{"formula": "rock-salt LaS", "sg": "Fm-3m", "measured": "volume 24.24 Å³/atom (diffraction)", "xc": "r2SCAN", "volume [Å³ per atom]": 25.5}
{"formula": "orthorhombic InAgS2", "xc": "HSE06 with spin-orbit coupling where it matters, averaged at 300 K, over all directions", "mean hole mass in HSE06 [mₑ]": 1.14}
{"formula": "Zn2Pd8Sb", "sg": "C2/m", "xc": "r2SCAN", "volume [Å³ per atom]": 15.1}
{"formula": "Hf3ScN", "sg": "Pmn2_1", "case": "Au as a dilute alloying solute", "xc": "r2SCAN", "heat of solution of Au [eV]": 0.10, "heat of solution of Au at saturation [eV]": 2.24, "change of volume by one atom of Au [Å³]": -5.5}
{"formula": "LaNi4Si", "sg": "Cmmm", "case": "interstitial N", "xc": "r2SCAN", "binding energy of one added N atom [eV]": -0.51, "volume that one added N atom takes up [Å³]": 10.7, "change of the cell's net moment with one N atom added [μB]": 0.00}
{"formula": "GaZnPS", "sg": "R3m", "xc": "G0W0 from r²SCAN (with r²SCAN's spin-orbit coupling added)", "theoretical least direct gap by G0W0 with spin-orbit coupling [eV]": 3.01, "theoretical excess of the least direct gap over the band gap by G0W0 with spin-orbit coupling [eV]": 0.02}
{"formula": "AlGaNiO4", "sg": "Imma", "case": "neutral O vacancy", "xc": "r2SCAN", "change of the net moment by a vacancy [μB]": 0.00}
{"formula": "Y2Pt3In5", "sg": "Cmc21", "xc": "r2SCAN", "magnetic moment [μB per atom]": 0.00}
{"formula": "L12 Rh3Ta", "xc": "r2SCAN", "magnetic moment [μB per atom]": 0.00}
{"formula": "GaCuMn", "sg": "P6_3/mmc", "xc": "r2SCAN", "volume [Å³ per atom]": 13.8}
{"formula": "Ag2GeTe3", "sg": "Imm2", "xc": "r²SCAN+rVV10", "magnetic moment [μB per atom]": 0.00}
{"formula": "BeSiAsP", "sg": "Cc", "xc": "r²SCAN, harmonic", "lowest optical phonon at Γ (negative if imaginary) by r2SCAN [cm⁻¹]": 147, "highest phonon at Γ without the LO shift by r2SCAN [cm⁻¹]": 582, "lowest phonon among the waves that double the cell (negative if imaginary) by r2SCAN [cm⁻¹]": 106, "most imaginary phonon (negative, or 0 if there is none) by r2SCAN [cm⁻¹]": 0, "top of the phonon spectrum by r2SCAN [cm⁻¹]": 596, "mean phonon frequency by r2SCAN [cm⁻¹]": 342}
{"formula": "D022 Al3Nb", "measured": "Al3Nb (tetragonal, I4/mmm): density 4.46 g/cm³ (theoretical density)", "xc": "r2SCAN", "density [g/cm³]": 4.58, "energy above competing phases [meV/atom]": -79, "cohesive energy [eV/atom]": 4.78, "states at Fermi level [per eV per atom]": 0.13}
{"formula": "Sn7Co2La3", "sg": "Cmmm", "xc": "PBEsol", "mean surface energy of the equilibrium shape [J/m²]": 0.96, "flatness of the equilibrium shape": 1.045, "elongation of the equilibrium shape": 1.05, "sphericity of the equilibrium shape": 0.93, "formation energy of a 5 nm particle [eV per atom]": -0.435}
{"formula": "Cu2GeTe2S", "sg": "Cc", "xc": "r²SCAN+rVV10", "formation energy [eV per atom]": -0.18}
{"formula": "TaTiKO5", "sg": "Pnma", "xc": "r2SCAN", "density [g/cm³]": 5.10, "energy above competing phases [meV/atom]": 55, "cohesive energy [eV/atom]": 6.49}